{"compound": "nickeline (NiAs)", "method": "r2SCAN", "volume per atom [Å³ per atom]": 14.1, "expt.": "volume 14.07 Å³/atom (diffraction)"}